TiGeTe in P4/nmm, #129 | HSE06 | atomic volume: 19.0 Å³ per atom
ZnSiAsSb in Cc | PBEsol | atomic volume: 24.0 Å³ per atom
silver phosphide (AgP₂) in P2₁/c, #14, (100)-plane biaxial strain: +2% | PET-OMat-S (machine-learned potential) | atomic volume: 19.7 Å³ per atom [experimental value: unstrained AgP2 (P21/c): volume 18.76 Å³/atom (diffraction)]
Rb₄ClBr₃ in Pm3̄m, #221 | HSE06 | atomic volume: 41.1 Å³ per atom
V-Al compound VAl in Cmcm, #63 | PBEsol | atomic volume: 14.1 Å³ per atom
LaHgS2 in Pmma | PBEsol | atomic volume: 24.1 Å³ per atom
In₆TeS₅ in Cm, #8 | r2SCAN+D3(BJ) | atomic volume: 28.4 Å³ per atom
zinc molybdenum nitride (ZnMoN₂) in P6₃mc, #186, (101̄0)-plane biaxial strain: +1% | r2SCAN+rVV10 | atomic volume: 10.6 Å³ per atom
Sr₂Al₃GaS₄Se₄ in Pm, #6 | PET-OMat-S (machine-learned potential) | atomic volume: 26.0 Å³ per atom
InAl5AsSb5 in P3m1, at 3 GPa | B1WC | atomic volume: 27.3 Å³ per atom
rock-salt LiCl in Fm-3m | LDA | atomic volume: 15.3 Å³ per atom [experimental value: volume 17.00 Å³/atom (diffraction)]
BiSb3P4Se4 in P1 | rVV10 | atomic volume: 29.1 Å³ per atom
Ga₂AlPAs₂ in P3m1, #156, (0001)-plane biaxial strain: +1.5% | r²SCAN | atomic volume: 22.5 Å³ per atom
InGa3As2Sb2 in Amm2 | PET-MAD-S 1.6 (machine-learned potential) | atomic volume: 27.3 Å³ per atom
Au-Ag-In compound Au₃Ag₂In in P6̄m2, #187 | LDA | atomic volume: 17.2 Å³ per atom
GaB3AsBi3 in Cm | r²SCAN | atomic volume: 21.1 Å³ per atom
KZn2BO3Cl2 in R32 | PBE0 | atomic volume: 21.1 Å³ per atom
Sn₂GeSi in Pmm2, #25 | GFN1-xTB (tight binding) | atomic volume: 27.6 Å³ per atom
TaSe2 in R-3m | HSE06+D3(BJ) | atomic volume: 20.7 Å³ per atom [experimental value: TaSe2 (P63/mmc): volume 21.67 Å³/atom (diffraction)]
calcium lanthanum yttrium nitride (Ca₄LaYN₄) in P2/m, #10 | PBEsol | atomic volume: 20.5 Å³ per atom
iron sulfide (FeS) in P4/nmm, #129 | LDA | atomic volume: 15.1 Å³ per atom [experimental value: volume 17.03 Å³/atom (298 K, diffraction)]
tin mercury lead sulfide (Sn₃Hg₂PbS₆) in P3̄1m, #162 | PBEsol | atomic volume: 23.2 Å³ per atom
Ta2W2Ru in P-1 | PBEsol | atomic volume: 15.9 Å³ per atom
CsKH₂S₂ in Pm, #6, (100)-plane biaxial strain: -1% | PET-OMat-S (machine-learned potential) | atomic volume: 28.7 Å³ per atom